First-principles data

Y2AsSb in P3m1, at 1.5 GPa by SOGGA → density of states within about 0.2 eV of the Fermi level 0.192 states/eV per atom
rhombohedral Sc₃YO₆ in R3̄ by PBEsol (remark: doubtful: two programs disagree under PBEsol) → extinction coefficient at 193 nm 1.054
SmCoGe in P4/nmm, on the lattice of SmCoSi by r2SCAN → density of states within about 0.2 eV of the Fermi level 1.510 states/eV per atom, spin polarisation near the Fermi level 61.79 %, largest spin moment on one atom 5.435 μB
Fe2ZrGa2 in I4/mmm by r2SCAN → theoretical band gap 0.00 eV
orthorhombic Zn₃CdSe₂Te₂ in Pmm2 by WC → hole mass (harmonic mean over directions) 0.170 m_e
FeSbTe in P21/c by PET-OMAD-S (machine-learned potential) → volume 19.9 Å³/atom
tetragonal SnCa₆SiO₂ in P4/mmm by r2SCAN → lattice constant a 6.744 Å, lattice constant c 4.763 Å, density 3.214 g/cm³, mean distance to the nearest neighbour 2.578 Å
monoclinic InCo in C2/m by r2SCAN → density 8.440 g/cm³, mean distance to the nearest neighbour 2.566 Å, lattice constant a 12.96 Å, lattice constant b 4.247 Å, lattice constant c 5.148 Å, β of the conventional cell 105.2 °
Li2Al2SeS3 in Amm2, P1 order with 50% unlike pairs by HSE06 → theoretical band gap 1.77 eV
CaCuO2 in Cmmm, +3% biaxial strain in the (010) plane, other dimensions held by HISS (remark: doubtful) → theoretical smallest direct gap 0.440 eV
orthorhombic WBa₂O₅ in Pnma by PBEsol → volume 15.0 Å³/atom
cubic Ir₄WMo₃Zr₄Hf₄ in P4̄3m, under biaxial strain of -1.5% in the (001) plane by r2SCAN → density of states within about 0.4 eV of the Fermi level 0.735 states/eV per atom, energy relative to the unstrained cell 9.328 meV/atom, mean in-plane stress, positive in tension -5.856 GPa
tetragonal Ga₆AgBa in P4/mmm by PBEsol (remark: doubtful) → density of states within about 0.2 eV of the Fermi level 0.332 states/eV per atom
hexagonal ScCsS₂ in P6₃/mmc, under 1.5 GPa by DD-RSH-CAM → theoretical band gap 3.22 eV
triclinic C₁₇H₁₃F₃O₅S in P1̄ by DD-r²SCANH → theoretical band gap 3.58 eV
cubic Ga₁₂Nb in Im3̄ by BEEF-vdW → volume 18.5 Å³/atom
Hf2Co6C in Fm-3m, spins ferromagnetic by HLE17 → net magnetic moment 0.21 μB/atom
Ti2Sn in P63/mmc, +2.4% biaxial strain in the (10-10) plane by r²SCAN+SOC → volume 18.7 Å³/atom; vs experimental value: unstrained Ti2Sn (P63/mmc): volume = 17.81 Å³/atom (diffraction)
CaPtO3 in P63mc by HLE17 → hole mass (harmonic mean over directions) 2.228 m_e
orthorhombic GaCu₂Ni₃ in Cmmm by MACE-MPA-0 (machine-learned potential) → lowest optical phonon at the zone centre (negative if imaginary) 122.8 cm⁻¹
MgNbFeAl in F-43m by PBEsol → formation energy -0.09 eV/atom
orthorhombic CoMo₂Nb₃ in Cmmm by MACE-MPA-0 (machine-learned potential) → lowest optical phonon at the zone centre (negative if imaginary) 107.1 cm⁻¹
SnNS3 in R-3, -3.6% uniaxial strain along [11-20] by rev-vdW-DF2 → density of states within about 0.2 eV of the Fermi level 0.244 states/eV per atom, energy relative to the unstrained cell 1.643 meV/atom, uniaxial stress, positive in tension -0.790 GPa
hexagonal AlCu₂Ti in P6₃/mmc, under biaxial strain of +0.75% in the (0001) plane by HSE06 → theoretical band gap 0.00 eV